Calculated properties

LuAgSe2 (P-42_1m, No. 113)
functional: r2SCAN
formation energy: -1.36 eV atom⁻¹

Ag2HgSiS3Se (Cm, No. 8)
functional: MACE-MPA-0 (machine-learned potential)
formation energy: -0.31 eV atom⁻¹

Pb3Cd5S8 (P3m1, No. 156)
functional: PBEsol
formation energy: -0.49 eV atom⁻¹

CrTi2NbN4 (R3m, No. 160)
functional: PBEsol
formation energy: -1.42 eV atom⁻¹

In2Ga2PSb3 (P4mm)
functional: PBEsol
formation energy: 0.10 eV atom⁻¹

Ti3Co2Cu2Al (Pmm2, No. 25)
functional: PBEsol
formation energy: -0.19 eV atom⁻¹

Ni2P (I4/mcm)
functional: SevenNet-0 (machine-learned potential)
remark: doubtful
formation energy: -0.42 eV atom⁻¹
experiment: Ni2P (P-62m): formation enthalpy = -44 kcal/mol (298 K)

Zr2VTe4 (P-1, No. 2)
functional: HSE06
remark: doubtful: it includes the strain energy of another functional's geometry
formation energy: -1.03 eV atom⁻¹

Fe2NiPb (P4/mmm)
functional: WC
formation energy: 0.39 eV atom⁻¹

BaSrCuP2 (Cmc21)
functional: PBEsol
formation energy: -0.79 eV atom⁻¹

BeZn4Se5 (I-4)
functional: PET-OMAD-S (machine-learned potential)
formation energy: -0.69 eV atom⁻¹

LiMgPdSn (P-42m, No. 111)
functional: PBEsol
formation energy: -0.56 eV atom⁻¹

Ti5FeZn4 (P4/mmm, No. 123)
functional: PBEsol
formation energy: -0.25 eV atom⁻¹

BaSr3O3 (Ima2, No. 46)
functional: PBEsol+D3
remark: doubtful: it includes the strain energy of another functional's geometry
formation energy: -2.38 eV atom⁻¹

V2CrCo9 (P4/mmm, No. 123)
functional: HSE06
formation energy: 0.58 eV atom⁻¹

CrFe2Te4 (C2/m, No. 12)
functional: PBEsol
formation energy: -0.11 eV atom⁻¹

CoPdSi4 (P4/mmm, No. 123)
functional: LAK
formation energy: -0.09 eV atom⁻¹

TaMo2Si2C5 (P3m1)
functional: LDA
formation energy: 0.27 eV atom⁻¹

Pd2In3 (P-3m1, No. 164)
functional: RPA@r2SCAN
formation energy: -0.55 eV atom⁻¹
experiment: formation enthalpy = -285 kJ/mol (at 300 K, by direct drop calorimetry)

Mo6SnPb (P4/mmm, No. 123)
functional: PET-MAD-S 1.6 (machine-learned potential)
formation energy: 0.45 eV atom⁻¹

silicon ditelluride (SiTe2) (P6_3/mmc, No. 194)
functional: TPSS
remark: doubtful: it includes the strain energy of another functional's geometry
formation energy: 0.25 eV atom⁻¹

ordered ZnGeAs1.5P0.5 (C2, No. 5)
functional: r2SCAN
formation energy: -0.24 eV atom⁻¹

Ti3Nb2C4 (C2/m, No. 12)
functional: vdW-DF-cx
remark: doubtful: it includes the strain energy of another functional's geometry
formation energy: -0.82 eV atom⁻¹

HfW2TaC4 (C2/m, No. 12)
functional: PBEsol
formation energy: -0.40 eV atom⁻¹